Calculated properties

r2SCAN run on rhombohedral Hg2Zn4S5Se (space group R3m, #160), +2% biaxial strain parallel to (0001) finished: lowest zone-center optical phonon frequency (negative if imaginary) = 20.97 cm-1
GAM run on cubic Mn3Ru (space group Pm-3m, #221) (remark: doubtful) finished: average Fermi velocity = 3.110 10⁵ m/s, shear modulus (VRH average) = 157.9 GPa, isotropic Young's modulus in the Voigt–Reuss–Hill (VRH) scheme = 395.7 GPa, C11 = 396.3 GPa, C12 = 202.7 GPa, C44 = 219.1 GPa
r2SCAN run on triclinic ordered Mg0.5Hg0.5SnAs1.5P0.5 (space group P1, #1) finished: lattice parameter a = 6.044 Å, lattice constant b = 6.087 Å, lattice constant c = 7.309 Å, ρ_calc = 5.462 g/cm³, average nearest-neighbor distance = 2.570 Å
HSE06 run on cubic Fr2CsAuF6 (space group Fm-3m, #225) finished: formation energy = -1.92 eV per atom
LDA run on Ti2Se (space group P63/mmc) finished: formation energy = -0.80 eV per atom
MACE-MPA-0 (machine-learned potential) run on tetragonal HfPt2Ni (space group P4/mmm, #123) finished: lowest zone-center optical phonon frequency (negative if imaginary) = 119.5 cm-1
SCAN run on K2InGaS4 (space group I-4) (remark: doubtful: it includes the strain energy of another functional's geometry) finished: formation energy = -1.17 eV per atom
r2SCAN run on rhombohedral V2PdC (space group R3m, #160) finished: electronic DOS in a window of about ±0.2 eV centered on the Fermi energy = 0.814 states/eV per atom, average Fermi velocity = 2.552 10⁵ m/s
PBEsol run on Cu2ZnCdV2O8 (space group C2/m) finished: atomic volume = 11.5 A^3/atom
r2SCAN+rVV10 run on tetragonal MnBeZn2O4 (space group I-42m, #121) finished: highest spin magnetic moment among all atomic sites = 4.165 Bohr magnetons
r2SCANh run on monoclinic ordered CuGaS0.5Te1.5 (space group C2, #5), +1.8% [100]/[010] shear strain finished: theoretical minimum direct band gap = 1.413 eV, E_strain = 1.081 meV/atom, shear stress τ = 0.774 GPa
LAK run on tetragonal LaRh2B2N (space group I4/mmm, #139) finished: electronic DOS in a window of about ±0.2 eV centered on the Fermi energy = 0.157 states/eV per atom
PBEsol run on cubic TiRuNiAl (space group F-43m, #216), same cell size and shape as TiFeNiAl finished: magnetic moment per atom = 0.00 Bohr magnetons per atom
PET-MAD-S 1.6 (machine-learned potential) run on trigonal CsLiTeCl6 (space group P312, #149), 8 GPa finished: atomic volume = 24.6 A^3/atom
SevenNet-0 (machine-learned potential) run on Na4PdPtSe4 (space group Cm) finished: bulk modulus B0 = 30 GPa
LDA run on InGa5Al2O12 (space group P1) finished: me* = 0.26 m₀
HSE06 run on monoclinic Ga2AlB3N2P4 (space group Cm, #8), +1.5% biaxial strain parallel to (001) finished: theoretical minimum direct band gap = 1.079 eV, E_strain = 5.335 meV/atom, mean in-plane stress σ∥ (positive = tensile) = 4.267 GPa
HSE06 run on tetragonal Ca5Sb2OTe (space group P4/mmm, #123) finished: theoretical band-gap energy = 1.57 eV
r2SCAN run on orthorhombic ordered YSc0.5In0.5N2 (space group Pmm2, #25), [001] axis strained uniaxially by -1.2% finished: atomic volume = 13.3 A^3/atom
SCAN run on tetragonal ScRh2Si2 (space group I4/mmm, #139), same cell size and shape as ScCu2Si2 finished: theoretical band-gap energy = 0.00 eV
r2SCAN run on rhombohedral CdIn2SiO6 (space group R3, #146), +1.5% biaxial strain parallel to (0001) finished: lowest zone-center optical phonon frequency (negative if imaginary) = 99.15 cm-1, mean high-frequency relative permittivity = 4.292, directionally averaged long-wavelength refractive index = 2.072, optical birefringence (extraordinary minus ordinary) = -0.075
HSE06 run on wolframite NiWO4, -3% biaxial strain parallel to (100) (remark: not the ground state) finished: highest spin magnetic moment among all atomic sites = 1.748 Bohr magnetons, E_strain = 18.27 meV/atom, mean in-plane stress σ∥ (positive = tensile) = -9.166 GPa; vs measured: NiWO4 (P2/c): ordered moment = 2.25 μB (for Ni, by neutron diffraction, on a single crystal)
MACE-MPA-0 (machine-learned potential) run on YZrInGa (space group F-43m) (remark: without LO-TO splitting) finished: ω_max(Γ) = 139 cm-1
HSE06 run on tetragonal ordered Cs0.25K0.75H (space group I4/mmm, #139), +0.8% biaxial strain parallel to (001) finished: theoretical minimum direct band gap = 3.582 eV